* La4Mn3FeSi4 in Pmm2, orthorhombic, -1.5% equibiaxial strain in (001): DFT (PBEsol) atomic volume 19.5 Å³/atom
* ordered In0.4Ga0.6P0.8As0.2 in Imm2, orthorhombic, +0.8% equibiaxial strain in (010): GFN1-xTB (tight binding) atomic volume 24.0 Å³/atom
* ordered GaTe0.25Se0.25S0.5 in P3m1, trigonal, uniaxial [1-100] strain of -1%: optB88-vdW atomic volume 25.2 Å³/atom
* TiTaWAl9 in Fmm2: revTPSS atomic volume 15.2 Å³/atom
* Ca3LaGe8 in P-4m2, tetragonal, -0.5% equibiaxial strain in (100): DFT (PBE) atomic volume 24.2 Å³/atom
* ZrTiH4 in C2/m: MACE-MPA-0 (machine-learned potential) (remark: doubtful) atomic volume 8.3 Å³/atom
* Au5HBr4 in I4/mmm, tetragonal: rVV10 atomic volume 27.5 Å³/atom
* Pt6GeSi2 in P-6, hexagonal, uniaxial [0001] strain of +1%: r2SCAN meta-GGA atomic volume 14.9 Å³/atom
* arsenic triiodide in P-31m, trigonal: PET-OMat-S+D3(BJ) (machine-learned potential) atomic volume 37.0 Å³/atom [experiment: AsI3 (R-3): volume 40.19 Å³/atom (diffraction)]
* Zr2Si3C3Sn2 in P3m1, trigonal, external pressure of 6 GPa: r2SCAN meta-GGA atomic volume 15.8 Å³/atom
* ordered Si0.5Ge2.5P4 in Pm, monoclinic: AM05 atomic volume 22.5 Å³/atom
* SrHgF3 in R3c, rhombohedral: PET-MAD-S 1.6 (machine-learned potential) atomic volume 19.0 Å³/atom
* NaSrHg2 in Fm-3m, cubic: r2SCAN meta-GGA atomic volume 28.4 Å³/atom
* Al4P3N in P-43m, cubic: r2SCAN meta-GGA atomic volume 17.4 Å³/atom
* iron(II) oxide in I-4m2, tetragonal: DFT-LDA atomic volume 10.2 Å³/atom [experiment: FeO (R-3m): volume 10.05 Å³/atom (10 K, diffraction)]
* ordered W0.5Mo0.5N in C2/m, monoclinic, uniaxial [010] strain of -1%: MACE-MPA-0 (machine-learned potential) atomic volume 9.9 Å³/atom